Relaxed structures from a DFT study of interstitial Si in ZrO2 (P21/c)

They can include metastable forms and reference structures, such as a clean host or a free molecule. Learned potentials proposed many of the starting structures, and made any amorphous part.

A periodic cell (O48SiZr24, charge +3, atomic moments summing to 0.7 μB), relaxed in r2SCAN with forces of up to 0.36 eV/Å left:
73
Lattice="6.0144 -5.2253 -5.2696 6.0144 5.2253 -5.2696 3.4302 0 10.5104" pbc="T T T"
O 8.522 0.95 -7.041
Zr 10.216 -0.213 -6.783
Zr 7.306 2.438 -6.353
O 9.07 -1.753 -6.088
O 10.918 1.249 -5.348
O 6.281 -1.261 -5.206
O 11.422 -1.329 -5.189
O 6.176 3.915 -5.154
O 8.163 -3.529 -4.464
O 8.133 1.871 -4.422
Zr 9.951 2.774 -4.165
Zr 9.903 -2.324 -4.129
Zr 7.022 0.238 -3.817
Zr 6.714 -5.063 -3.681
Zr 12.105 0.2 -3.74
O 8.732 -0.817 -3.52
O 5.255 -3.851 -2.702
O 5.996 -1.417 -2.658
O 5.379 1.317 -2.74
O 10.514 1.343 -2.733
O 11.015 -1.324 -2.528
O 5.782 3.85 -2.531
O 7.63 -4.474 -1.808
Zr 4.55 -0.324 -1.776
O 7.644 0.794 -1.828
O 12.841 0.871 -1.846
O 2.509 0.797 -1.562
Zr 9.423 -0.22 -1.523
Zr 14.547 -0.222 -1.545
Zr 6.605 2.452 -1.176
Zr 6.561 -2.887 -1.104
O 8.304 3.411 -0.986
O 8.303 -1.823 -0.889
O 3.029 -1.375 -0.652
O 10.034 1.263 -0.115
O 5.515 -1.354 0.021
O 4.424 0.9 0.031
O 10.569 -1.264 0.102
Si 2.787 0.254 0.086
O 7.071 1.768 0.734
O 7.271 -3.504 0.805
O 12.379 1.741 0.773
Zr 8.991 -2.4 1.078
Zr 8.956 2.799 1.079
Zr 6.065 0.163 1.549
Zr 11.2 0.237 1.509
O 2.791 -0.613 1.608
O 7.806 -0.848 1.761
O 12.932 -0.842 1.801
O 7.818 4.34 1.767
O 9.701 -3.871 2.512
O 9.601 1.377 2.504
O 4.488 1.391 2.56
O 4.947 -1.343 2.71
O 10.111 -1.309 2.702
O 10.127 3.884 2.735
O 6.796 0.861 3.429
Zr 8.53 -0.192 3.707
Zr 3.428 -0.14 3.73
Zr 10.724 -2.725 4.102
Zr 5.624 -2.839 4.155
Zr 5.62 2.404 4.166
O 7.35 -1.73 4.409
O 7.344 3.463 4.43
O 9.18 -3.937 5.13
O 9.243 1.272 5.132
O 4.057 1.246 5.167
O 4.51 -1.272 5.382
O 6.363 1.695 6.133
Zr 8.125 -2.45 6.274
Zr 8.052 2.818 6.348
Zr 5.165 0.164 6.796
O 6.937 -0.934 7.106

A periodic cell (O96SiZr48, charge +3, atomic moments summing to 0.7 μB), relaxed in r2SCAN:
145
Lattice="-4.2916 10.4506 -5.2504 -4.2916 -10.4506 -5.2504 -6.8758 0 10.5295" pbc="T T T"
Zr -7.896 0.178 -8.908
O -8.805 -1.36 -7.763
O -6.924 -4.357 -7.079
O -6.976 0.84 -7.047
Zr -10.389 -0.207 -6.748
Zr -8.081 -2.816 -6.369
Zr -8.107 2.42 -6.35
O -6.33 -1.756 -6.182
O -6.351 3.477 -6.091
O -4.561 -9.153 -5.351
O -4.521 -3.959 -5.377
O -4.525 1.279 -5.358
O -4.493 6.502 -5.377
O -9.677 1.267 -5.337
O -9.188 -1.263 -5.184
O -7.349 -3.459 -4.444
O -7.342 1.79 -4.429
O -7.375 6.961 -4.447
Zr -5.651 -7.618 -4.161
Zr -10.731 -2.468 -4.22
Zr -5.594 -2.403 -4.184
Zr -5.592 2.855 -4.152
Zr -5.675 8.042 -4.153
Zr -8.442 0.218 -3.806
Zr -8.521 -5.023 -3.739
Zr -3.394 -4.996 -3.729
Zr -3.377 0.222 -3.729
Zr -8.539 5.435 -3.737
Zr -3.359 5.46 -3.748
O -6.795 -6.089 -3.457
O -6.732 -0.828 -3.525
O -6.79 4.368 -3.459
O -11.944 -0.946 -3.384
O -4.964 -3.88 -2.754
O -4.949 6.57 -2.756
O -5.059 -9.058 -2.699
O -10.1 -3.911 -2.742
O -10.094 1.324 -2.696
O -4.954 1.358 -2.736
O -9.481 -1.435 -2.626
O -4.458 -6.561 -2.534
O -4.463 -1.346 -2.533
O -9.627 3.874 -2.527
O -4.451 3.901 -2.527
O -7.778 -4.426 -1.807
O -2.633 -4.354 -1.819
O -7.803 0.819 -1.818
O -2.631 0.88 -1.81
O -7.777 6.084 -1.812
Zr -10.911 -0.32 -1.749
Zr -6.016 5.039 -1.561
Zr -6.035 -5.463 -1.526
Zr -6.028 -0.223 -1.537
O -12.949 0.804 -1.546
Zr -8.852 2.461 -1.155
Zr -8.884 -2.888 -1.103
Zr -3.83 -2.83 -1.12
Zr -3.83 2.4 -1.105
Zr -8.976 7.596 -1.106
O -7.179 -1.786 -0.858
O -7.19 3.452 -0.868
O -7.238 -6.998 -0.8
O -2.104 -1.745 -0.838
O -2.088 3.491 -0.839
O -7.247 8.694 -0.817
O -12.436 -1.38 -0.633
O -5.394 -3.969 -0.118
O -10.55 -3.946 -0.098
O -5.429 1.265 -0.111
O -10.536 6.465 -0.088
O -5.369 6.493 -0.132
O -9.951 -1.344 0.038
O -10.049 -6.489 0.118
O -4.906 -6.503 0.103
O -4.898 -1.266 0.112
Si -12.689 0.249 0.109
O -11.044 0.902 0.059
O -10.056 3.899 0.107
O -4.941 3.95 0.115
O -8.186 -3.514 0.814
O -13.331 -3.388 0.841
O -13.321 1.705 0.84
O -8.389 1.751 0.757
O -3.1 1.758 0.821
O -8.191 6.94 0.798
O -8.213 -8.751 0.905
Zr -6.489 -7.627 1.095
Zr -11.533 -2.456 1.115
Zr -6.457 -2.409 1.101
Zr -6.495 2.815 1.115
Zr -11.592 2.92 1.173
Zr -9.375 -5.019 1.538
Zr -4.261 0.217 1.523
Zr -9.387 5.47 1.546
O -12.683 -0.617 1.645
Zr -9.393 0.161 1.578
O -7.669 -6.116 1.826
O -7.664 -0.882 1.803
O -2.512 -0.841 1.805
O -7.683 4.336 1.81
O -12.818 4.355 1.829
O -10.951 -3.878 2.534
O -5.82 -3.896 2.518
O -5.862 1.341 2.511
O -10.963 6.593 2.546
O -10.959 1.406 2.576
O -10.501 -6.546 2.742
O -5.344 -1.355 2.746
O -10.523 -1.345 2.723
O -5.346 3.857 2.731
O -10.467 3.934 2.761
O -10.472 9.122 2.782
O -8.589 6.211 3.449
O -8.641 -4.363 3.46
O -3.547 0.848 3.477
O -8.647 0.852 3.45
Zr -6.919 -5.454 3.732
Zr -12.089 -5.428 3.74
Zr -6.902 -0.227 3.743
Zr -6.9 5.01 3.721
Zr -12.062 -0.144 3.766
Zr -12.07 5.023 3.76
Zr -9.903 -7.947 4.155
Zr -9.817 -2.831 4.175
Zr -9.814 2.411 4.174
Zr -4.692 2.392 4.168
Zr -9.864 7.643 4.182
O -8.083 -1.752 4.443
O -8.081 3.49 4.431
O -8.107 -6.979 4.464
O -6.247 1.256 5.165
O -10.916 -6.496 5.375
O -10.907 -1.251 5.362
O -5.757 -1.271 5.398
O -10.905 3.974 5.379
O -11 9.141 5.396
O -9.079 -3.473 6.09
O -9.066 1.753 6.084
Zr -7.353 -2.395 6.375
Zr -7.342 2.837 6.353
Zr -5.132 0.181 6.799
O -8.502 4.392 7.045
O -8.498 -0.847 7.077
O -6.617 1.365 7.795
Zr -7.797 -0.214 9.016

A periodic cell (O48SiZr24, charge +3, atomic moments summing to 0.7 μB), relaxed in r2SCAN with forces of up to 0.21 eV/Å left:
73
Lattice="6.0144 -5.2253 -5.2696 6.0144 5.2253 -5.2696 3.4302 0 10.5104" pbc="T T T"
O 8.55 0.871 -7.096
Zr 10.255 -0.222 -6.796
Zr 7.342 -2.822 -6.354
Zr 7.347 2.385 -6.367
O 9.066 -1.761 -6.089
O 10.904 1.288 -5.386
O 11.329 -1.309 -5.163
O 6.278 -1.264 -5.148
O 6.233 3.954 -5.139
O 8.09 1.741 -4.477
O 8.087 -3.531 -4.389
Zr 9.777 -2.408 -4.172
Zr 9.848 2.783 -4.243
Zr 6.907 0.237 -3.743
Zr 11.87 0.157 -3.689
O 8.638 -0.845 -3.448
O 5.409 -3.87 -2.737
O 5.311 1.376 -2.748
O 10.412 1.372 -2.718
O 10.934 -1.372 -2.538
O 5.819 -1.308 -2.547
O 5.835 3.885 -2.515
O 12.782 0.751 -1.815
O 2.505 0.861 -1.822
O 7.662 0.949 -1.784
O 7.664 -4.428 -1.577
Zr 14.599 -0.138 -1.551
Zr 4.237 -0.191 -1.543
Zr 9.354 -0.214 -1.521
Zr 6.43 -2.724 -1.146
Zr 6.445 2.437 -1.096
O 8.207 -1.753 -0.826
O 3.059 -1.731 -0.842
O 8.185 3.843 -0.668
O 10.059 1.247 -0.092
O 4.952 1.273 -0.12
Si 7.937 -4.976 0.075
O 5.419 -1.26 0.055
O 10.561 -1.331 0.07
O 7.294 -3.528 0.802
O 12.422 1.724 0.797
O 7.273 1.866 0.834
Zr 9.039 -2.326 1.134
Zr 9.094 2.772 1.092
Zr 0.873 0.165 1.543
Zr 6.152 0.24 1.45
Zr 11.241 0.2 1.52
O 7.944 4.605 1.603
O 7.866 -0.817 1.741
O 12.971 -0.884 1.756
O 2.643 -0.932 1.858
O 9.642 -3.835 2.55
O 4.512 1.324 2.523
O 9.653 1.342 2.527
O 5.135 -1.422 2.601
O 10.152 -1.324 2.732
O 10.102 3.88 2.699
O 6.783 0.794 3.435
Zr 3.697 -0.321 3.484
Zr 8.561 -0.219 3.738
Zr 5.747 2.451 4.083
Zr 5.696 -2.883 4.154
O 7.446 3.413 4.276
O 7.441 -1.824 4.371
O 9.175 1.264 5.145
O 9.208 -3.977 5.158
O 4.652 -1.352 5.281
O 3.564 0.903 5.291
O 6.212 1.771 5.996
Zr 8.129 -2.398 6.338
Zr 8.096 2.8 6.339
Zr 5.204 0.163 6.808
O 6.946 -0.848 7.022

A periodic cell (O48SiZr24, charge +3, net moment 1 μB), relaxed in HSE06:
73
Lattice="6.0144 -5.2253 -5.2696 6.0144 5.2253 -5.2696 3.4302 0 10.5104" pbc="T T T"
O 8.529 0.964 -7.068
Zr 10.206 -0.214 -6.786
Zr 7.303 2.427 -6.358
O 9.051 -1.732 -6.064
O 10.933 1.245 -5.356
O 6.267 -1.266 -5.199
O 11.409 -1.337 -5.182
O 6.164 3.906 -5.148
O 8.162 -3.535 -4.462
O 8.156 1.844 -4.457
Zr 9.961 2.77 -4.178
Zr 9.893 -2.322 -4.127
Zr 7.022 0.239 -3.811
Zr 6.721 -5.069 -3.678
Zr 12.111 0.198 -3.736
O 8.714 -0.835 -3.499
O 5.27 -3.856 -2.714
O 5.385 1.319 -2.739
O 10.531 1.345 -2.744
O 5.976 -1.409 -2.648
O 10.997 -1.322 -2.522
O 5.773 3.857 -2.524
O 7.664 0.828 -1.854
O 12.855 0.882 -1.863
O 7.648 -4.451 -1.822
Zr 4.548 -0.311 -1.773
O 2.513 0.806 -1.568
Zr 9.418 -0.218 -1.525
Zr 14.546 -0.224 -1.544
Zr 6.621 2.462 -1.175
Zr 6.561 -2.887 -1.105
O 8.296 3.438 -0.964
O 8.286 -1.801 -0.869
O 3.032 -1.377 -0.656
O 10.049 1.269 -0.125
O 5.503 -1.361 0.021
O 4.427 0.899 0.032
O 10.553 -1.264 0.109
Si 2.783 0.244 0.082
O 7.086 1.748 0.711
O 7.279 -3.519 0.79
O 12.392 1.723 0.754
Zr 8.985 -2.398 1.076
Zr 8.959 2.803 1.076
Zr 11.202 0.237 1.509
O 2.79 -0.627 1.615
Zr 6.068 0.163 1.554
O 7.79 -0.869 1.784
O 12.913 -0.866 1.823
O 7.807 4.317 1.788
O 9.715 -3.868 2.506
O 9.611 1.373 2.49
O 4.503 1.392 2.557
O 4.94 -1.345 2.711
O 10.098 -1.31 2.713
O 10.117 3.885 2.744
O 6.809 0.876 3.412
Zr 8.523 -0.196 3.706
Zr 3.432 -0.131 3.723
Zr 10.718 -2.723 4.113
Zr 5.632 -2.843 4.155
Zr 5.624 2.404 4.169
O 7.341 -1.719 4.429
O 7.328 3.482 4.452
O 9.188 -3.933 5.13
O 9.255 1.269 5.124
O 4.069 1.252 5.159
O 4.501 -1.268 5.39
O 6.375 1.677 6.115
Zr 8.12 -2.445 6.278
Zr 8.046 2.82 6.347
Zr 5.167 0.165 6.796
O 6.932 -0.938 7.122

A periodic cell (O48SiZr24, charge +3, net moment 1 μB), relaxed in DD-RSH-CAM with forces of up to 0.12 eV/Å left:
73
Lattice="6.0144 -5.2253 -5.2696 6.0144 5.2253 -5.2696 3.4302 0 10.5104" pbc="T T T"
O 8.542 0.98 -7.098
Zr 10.2 -0.216 -6.787
Zr 7.305 2.422 -6.36
O 9.029 -1.701 -6.034
O 10.949 1.242 -5.367
O 6.254 -1.273 -5.191
O 11.395 -1.348 -5.173
O 6.147 3.901 -5.14
O 8.172 -3.552 -4.479
O 8.178 1.819 -4.497
Zr 9.963 2.77 -4.181
Zr 9.882 -2.324 -4.125
Zr 7.028 0.243 -3.813
Zr 6.727 -5.064 -3.681
Zr 12.118 0.198 -3.737
O 8.691 -0.862 -3.467
O 10.554 1.345 -2.759
O 5.278 -3.856 -2.719
O 5.391 1.311 -2.741
O 5.97 -1.407 -2.643
O 10.978 -1.322 -2.515
O 5.768 3.867 -2.519
O 7.67 -4.417 -1.852
O 7.7 0.876 -1.896
O 12.873 0.901 -1.889
Zr 4.541 -0.317 -1.777
O 2.517 0.811 -1.559
Zr 9.415 -0.221 -1.526
Zr 14.541 -0.23 -1.538
Zr 6.629 2.468 -1.179
Zr 6.564 -2.886 -1.103
O 8.275 3.475 -0.935
O 8.262 -1.762 -0.834
O 3.031 -1.355 -0.642
O 10.063 1.274 -0.139
O 5.494 -1.377 0.033
O 4.424 0.881 0.034
O 10.537 -1.265 0.119
Si 2.791 0.242 0.081
O 7.094 1.719 0.68
O 12.408 1.692 0.727
O 7.301 -3.553 0.762
Zr 8.978 -2.396 1.078
Zr 8.958 2.805 1.078
Zr 11.205 0.238 1.505
O 2.788 -0.627 1.61
Zr 6.07 0.161 1.559
O 7.767 -0.9 1.818
O 7.787 4.284 1.82
O 12.893 -0.895 1.853
O 9.734 -3.869 2.497
O 9.626 1.373 2.479
O 4.519 1.388 2.553
O 4.927 -1.338 2.72
O 10.08 -1.307 2.724
O 10.105 3.889 2.755
O 6.827 0.906 3.387
Zr 8.514 -0.203 3.708
Zr 3.429 -0.123 3.721
Zr 5.64 -2.848 4.149
Zr 10.716 -2.721 4.114
Zr 5.628 2.403 4.169
O 7.321 -1.696 4.456
O 7.305 3.512 4.486
O 9.194 -3.928 5.118
O 4.084 1.257 5.146
O 9.272 1.263 5.112
O 4.487 -1.266 5.407
O 6.395 1.655 6.095
Zr 8.116 -2.448 6.279
Zr 8.042 2.826 6.35
Zr 5.174 0.165 6.798
O 6.922 -0.956 7.138
